Computed values

At the GFN1-xTB (tight binding) level, orthorhombic GaB7N4P4 [Pmm2, no. 25] shows a V/N of 12.8 Å3/atom.
According to PET-OMat-S (machine-learned potential), hexagonal ordered W0.5Mo0.5N [P-6m2, no. 187] ((0001)-plane biaxial strain: -2.4%) has a V/N of 9.8 Å3/atom.
According to DFT (PBEsol), HfMoN2 [P-6m2] (at 6 GPa) has a V/N of 10.5 Å3/atom.
At the DFT (PBEsol) level, monoclinic ZrV3O8 [C2/m, no. 12] (uniaxial strain ε = -1% along [010]) shows a V/N of 10.4 Å3/atom.
According to PET-OMat-S (machine-learned potential), triclinic PbSiGe2 [P1, no. 1] (P1 ordering, 58% unlike pairs) has a V/N of 27.1 Å3/atom.
At the r2SCAN meta-GGA level, trigonal ordered In0.5Al0.5As0.5Sb0.5 [P3m1, no. 156] shows a V/N of 28.8 Å3/atom.
According to r2SCAN meta-GGA, orthorhombic YIrC2 [Amm2, no. 38] has a V/N of 13.6 Å3/atom.
At the PET-OMat-S (machine-learned potential) level, rocksalt lead telluride shows a V/N of 35.5 Å3/atom. Measurements on it find a volume of 29.18 Å³/atom (diffraction).
At the DFT (PBEsol) level, orthorhombic ordered Ga0.5Al0.5P0.5As0.5 [Pmm2, no. 25] (uniaxial strain ε = -1.6% along [010]) shows a V/N of 21.3 Å3/atom.
At the DFT (PBE) level, alpha-GaPO4 [P3121] shows a V/N of 13.6 Å3/atom. As measured, it has a volume of 12.60 Å³/atom (173 K, diffraction).
At the CHGNet 0.3.0 (machine-learned potential) level, Be12Pt [I4/mmm] (+1.5% uniaxial strain along [001]) shows a V/N of 8.5 Å3/atom.
According to DFT (PBE), monoclinic MgCuO2 [Cm, no. 8] has a V/N of 12.1 Å3/atom.